Simulation summary

Q: What does r2SCAN meta-GGA give for W$_{\mathrm{Mo}}$ in MoZrN$_{2}$ (P-6m2, hexagonal) (x_W = 8.33%)?
A: The density of states within about 0.4 eV of the Fermi level is 0.395 states/eV per atom.

Task: estimate the HSE06+D3(BJ)-ATM result for CdZn3S2O2 (Amm2) (remark: doubtful: it includes the strain energy of another functional's geometry).
Answer: energy of mixing from CdZn3O4 and CdZn3S4 in the Amm2 structure 8.511 meV/atom

Q: What does DFT-LDA give for SnGa (10-10) (P6$_{3}$/mmc, hexagonal) (15.3-Å-thick slab) (remark: doubtful: it includes the strain energy of another functional's geometry)?
A: The surface energy is 0.58 J/m².

Q: What does PET-OMat-S (machine-learned potential) give for Sn$_{2}$Cu$_{2}$La (P4/nmm, tetragonal)?
A: The volume is 21.7 Å³ per atom.
In experiments on Sn2Cu2La (P4/nmm), the volume is 20.94 Å³/atom (diffraction).

Task: estimate the DFT-LDA result for neutral V$_{\mathrm{S}}$ (next to 3 Pt) in PtSnS$_{2}$Se$_{2}$ (P3m1, trigonal) (relative to the pure elements, supercell of 24 atoms) (remark: doubtful: it includes the strain energy of another functional's geometry).
Answer: formation energy 2.35 eV

Task: estimate the DFT (PBEsol) result for In$_{2}$CoTi$_{5}$N$_{2}$ (I4/mmm, tetragonal) (remark: not the ground state).
Answer: magnetic moment 0.11 μB per atom

Task: estimate the DFT-LDA result for an isolated sheet of MoTiS$_{4}$ (Pm, monoclinic) (thickness of 2 layers).
Answer: cleavage energy 0.43 J/m²

Task: estimate the DFT-LDA result for neutral Te$_{\mathrm{Sb}}$ in hexagonal GST (relative to the pure elements, supercell of 36 atoms) (remark: doubtful: it includes the strain energy of another functional's geometry).
Answer: formation energy 0.88 eV

Q: What does PW91 give for a neutral Co interstitial in CoNi3Si8 (Pm-3m) (24-atom cell)?
A: The density of states within about 0.4 eV of the Fermi level is 0.221 states/eV per atom.

Task: estimate the DFT (PBEsol) result for beta-calcium digermanide.
Answer: formation energy -0.52 eV per atom

Task: estimate the DFT (PBEsol) result for Ni$_{2}$CoSi$_{6}$ (100) (I4/mmm, tetragonal) (3.8-Å-thick slab).
Answer: surface energy 1.66 J/m²

Q: What does DFT (PBEsol) give for neutral V$_{\mathrm{Nb}}$ (site 1 of 2) in Nb$_{3}$Ta$_{2}$N$_{5}$ (P-6m2, hexagonal) (40-atom simulation cell)?
A: The density of states within about 0.4 eV of the Fermi level is 0.231 states/eV per atom.

Task: estimate the DFT (PBEsol) result for w-boron nitride (11-20) (10.2-Å-thick slab).
Answer: surface energy 2.56 J/m²

Q: What does DFT-LDA give for As substituting for Sn (next to 2 Ge and 2 Sn) in Sn2GeSi (Pmm2) (under +0.5% of biaxial strain in the (001) plane ({001} on the underlying tetragonal axes), 6.25% As)?
A: The lattice constant a is 4.213 Å, the lattice constant b is 4.266 Å, the lattice constant c is 5.962 Å, the mean distance from the doped site to its 4 nearest neighbours is 2.593 Å and the change in volume per atom is -0.646 %.

Task: estimate the DFT (PBEsol) result for InAl$_{3}$AsSb$_{3}$ (11-20) (R3m, rhombohedral) (8.7-Å-thick slab).
Answer: mean distance to the nearest neighbour 2.572 Å, distance between the film's outermost nuclei 7.701 Å and shortest distance between two atoms 2.434 Å

Q: What does DFT (PBE) give for Mg6AlSn (P-6m2)?
A: The formation energy is -0.05 eV per atom.

Task: estimate the revTPSS result for I$_{\mathrm{Te}}$ (next to 3 W) in WTaSe$_{2}$Te$_{2}$ (P3m1, trigonal) (x_I = 25%).
Answer: density of states within about 0.4 eV of the Fermi level 0.632 states/eV per atom

Q: What does DFT (PBEsol) give for MoWNb (010) (Fmm2, orthorhombic) (9.0-Å-thick slab)?
A: The mean distance to the nearest neighbour is 2.700 Å, the distance between the film's outermost nuclei is 6.805 Å and the shortest distance between two atoms is 2.668 Å.

Task: estimate the MS2 result for Sc$_{2}$AgNaTe$_{2}$Se$_{2}$ (P4/mmm, tetragonal) (remark: doubtful: it includes the strain energy of another functional's geometry).
Answer: energy of mixing from NaAgSc2Te4 and NaAgSc2Se4 in the P4/mmm structure 17.91 meV/atom

Q: What does DFT (PBE) give for CdMg$_{4}$S$_{5}$ (I-4m2, tetragonal)?
A: The electron effective mass is 0.25 electron masses.

Task: estimate the DFT (PBEsol) result for a (0001)-oriented slab of SiO$_{2}$ (silica) (around 9 angstroms thick, outermost oxygen swapped out for sulfur).
Answer: mean distance to the nearest neighbour 1.662 Å, height between the outermost atoms 9.656 Å and distance from a replaced site to the nearest atom of the rest of the film 1.937 Å

Q: What does r2SCAN meta-GGA give for AlInPSb (11-20) (R3m, rhombohedral) (8.5-Å-thick slab)?
A: The surface energy is 0.63 J/m².

Q: What does DFT (PBEsol) give for Al$_{2}$Ti$_{5}$C$_{3}$ MAX phase?
A: The density of states within about 0.4 eV of the Fermi level is 0.353 states/eV per atom.

Q: What does DFT (PBEsol) give for Ni$_{2}$CoFe (110) (P4mm, tetragonal) (3.5-Å-thick slab)?
A: The work function is 4.78 eV.